HfWN2 (space group P-6m2), -1% biaxial strain in the (10-10) plane; DFT-LDA; c: 5.746 Å; density: 15.55 g/cm³; mean NN distance: 2.162 Å; distance from hafnium to the closest atom in its first coordination shell: 2.281 Å; largest Hf–ligand distance in the first coordination shell: 2.293 Å; perpendicular strain ε⊥ along the (101̄0) normal: 0.621 %
tetragonal HfZr₂SnO₈ (space group No. 121); optB88-vdW (remark: doubtful: it includes the strain energy of another functional's geometry); E_form: -3.2 eV/atom
magnesium metasilicate ilmenite, (0001) biaxial strain, ε∥ = +3%, ε⊥ = 0; r²SCAN (remark: without LO-TO splitting); highest-frequency Γ mode without LO–TO splitting: 755 cm-1; vs measured: unstrained MgSiO3 (R-3): highest zone-centre phonon 802 cm⁻¹ (powder, 293 K, Raman spectroscopy)
DyTaO4 (space group P2/c), -1% uniaxial strain along [010]; GGA-PBEsol (remark: not the ground state; doubtful: the gap is so narrow that the bands may be crossed or inverted); theoretical Eg: 0.1 eV
trigonal ordered HgS₀.₅Se₀.₅ (space group No. 156), +2% strain along [0001], no Poisson relaxation; PET-OMat-S (machine-learned potential) (remark: without LO-TO splitting); highest-frequency Γ mode without LO–TO splitting: 215 cm-1
delafossite CuInO2 (space group R-3m), +0.75% biaxial strain in the (0001) plane; GGA-PBE; theoretical smallest direct gap: 0.571 eV
rhombohedral LaTaP₂I₂ (space group No. 166); RPBE; theoretical Eg: 0.0 eV
B2 RuGa (space group No. 221); GGA-PBEsol (remark: without LO-TO splitting); highest-frequency Γ mode without LO–TO splitting: 223 cm-1
trigonal platinum ditelluride (PtTe₂) (space group No. 164); r2SCAN+D3(BJ); lowest zone-center optical phonon frequency (negative if imaginary): 105.9 cm-1
SnGe6Si (space group Cm), -1.5% biaxial strain in the (001) plane; LAK (remark: doubtful: the gap is so narrow that the bands may be crossed or inverted); theoretical smallest direct gap: 0.056 eV
hexagonal TiMoN₂ (space group No. 187); RPBE; E_form: -0.7 eV/atom
orthorhombic CdSn₅O₆ (space group No. 35); rev-vdW-DF2; E_form: -1.4 eV/atom